Calculated properties

PdCoPt$_4$ (Pmmm) by SevenNet-l3i5 (machine-learned potential) → volume 14.9 Å³ per atom
Ca2SnO4 (Pbam) by GGA-PBEsol → volume 13.0 Å³ per atom [observed: volume = 13.02 Å³/atom (diffraction)]
W$_2$TiMoS$_8$ (P3m1) by BEEF-vdW → volume 19.8 Å³ per atom
zirconium germanate (ZrGeO$_4$) (Cmmm) by DFT-LDA → volume 10.8 Å³ per atom [observed: ZrGeO4 (I41/a): volume = 10.41 Å³/atom (diffraction)]